V₃Nb₃C₂N₄ (space group P3m1) was studied in r2SCAN meta-GGA, where its V/N equals 9.9 Å^3/atom.
Within DFT-LDA, 2H-SnS₂ (pressure: 3 GPa) is found to have a computed minimum vertical band gap of 1.338 eV. Experimentally, SnS2 (CdI2 type (C6), P-3m1) at ambient pressure has a smallest direct gap of 2.88 eV (direct transition, optical absorption).
Within SevenNet-0 (machine-learned potential), RuPdF₆ (space group R3̄) is found to have a ΔE_f of -1.48 eV atom⁻¹.
Within r²SCAN+D3(BJ), ZrHfS₂Se₂ (space group Cm) (+2% uniaxial strain parallel to [010]) is found to have a total energy per atom referenced to zero strain of 3.654 meV per atom and a longitudinal stress in uniaxial tension (+) or compression (−) of 2.413 GPa.
Within WC, InRh₄ZrMg₂ (space group P4/mmm) (remark: doubtful: it includes the strain energy of another functional's geometry) is found to have a ΔE_f of -0.68 eV atom⁻¹.
Within Stillinger-Weber (force field), wurtzite CdS (+1.5% shear, axes [0001] and [11̄00]) is found to have a total energy per atom referenced to zero strain of 0.681 meV per atom and a shear component of the stress tensor of 0.591 GPa.
Within GGA-PBEsol, Cd₅SSe₂Te₂ (space group R3m) is found to have a lowest zone-center optical phonon frequency (negative if imaginary) of 36.08 1/cm.
NaGeH₃ (space group P2₁/m) was studied in SG4, where its highest phonon frequency at q = 0 for the cell used in the calculation equals 1721 1/cm.
Within WC, Nb3VSi2C2 (space group P3m1) is found to have a computed energy gap of 0.00 eV.
Within r2SCAN meta-GGA, Zn₂Mg₂SSe₃ (space group P3m1) (+1% uniaxial strain parallel to [112̄0]) (remark: without LO-TO splitting) is found to have a highest optical phonon frequency at Γ of 371 1/cm.
Within r2SCAN meta-GGA, HfNa₂Cl₂Br₄ (space group C2/m) (remark: doubtful) is found to have an electron effective mass m* of 1.72 m0.
Mg5Co (space group P4/mmm) was studied in EAM (force field) (remark: doubtful: it relaxed to a cell whose proportions differ from the given one's by over 8%), where its isotropic shear modulus μ (Hill approximation) equals 18.29 GPa, its aggregate Young's modulus Y (VRH) equals 48.09 GPa, its C11 equals 72.68 GPa, its C12 equals 18.39 GPa, its C13 equals 38.40 GPa and its C33 equals 53.65 GPa.
PbGe₅ (space group P4̄m2) was studied in SOGGA, where its V/N equals 25.3 Å^3/atom.
Fe₅W₃ (space group P4/mmm) (pressure: 3 GPa) was studied in r2SCAN meta-GGA, where its lowest zone-center optical phonon frequency (negative if imaginary) equals 83.21 1/cm.
Within HSE06 hybrid DFT, Cu₂Au₂Ba₃As₄ (space group P3̄m1) (remark: without LO-TO splitting) is found to have a highest optical phonon frequency at Γ of 206 1/cm.
Au₂MoTa (space group Cmmm) was studied in PET-OMAD-S (machine-learned potential), where its V/N equals 16.3 Å^3/atom.
Within r²SCAN+D3(BJ), TiHf₂Se₃Te₃ (space group P3m1) (pressure: 0.5 GPa) is found to have a density of states within about 0.2 eV of the Fermi energy of 0.229 states/eV per atom.
Al₃NiIrRu (space group P4mm) was studied in r²SCAN-L, where its V/N equals 12.9 Å^3/atom.
Within HSE06 hybrid DFT, ordered Ba₀.₂₅Sr₀.₇₅O (space group Pm3̄m) is found to have a computed energy gap of 3.93 eV.
AlLiC (space group F4̄3m) was studied in SCAN, where its V/N equals 9.8 Å^3/atom.
MoN₂ (space group P6̄m2) (pressure: 5 GPa) was studied in GGA-PBEsol, where its lowest zone-center optical phonon frequency (negative if imaginary) equals 585.6 1/cm, its average lattice thermal conductivity at 300 K equals 181.1 W/mK, its in-plane (⊥ c) lattice thermal conductivity at 300 K equals 166.2 W/mK, its phonon thermal conductivity along the c-axis at 300 K equals 210.8 W/mK and its average lattice thermal conductivity of the isotopically pure crystal at 300 K equals 255.8 W/mK.
Within PET-MAD-S 1.6 (machine-learned potential), Al₂W₃ (space group P4/mbm) is found to have a ΔE_f of 0.21 eV atom⁻¹.
Within GGA-PBEsol, MoZn₃O₆ (space group R3) is found to have a V/N of 10.7 Å^3/atom.
Within MACE-MPA-0 (machine-learned potential), CrN (space group P63mc) is found to have a V/N of 8.2 Å^3/atom. Measurements on CrN (Fm-3m) find a volume of 8.92 Å³/atom (diffraction).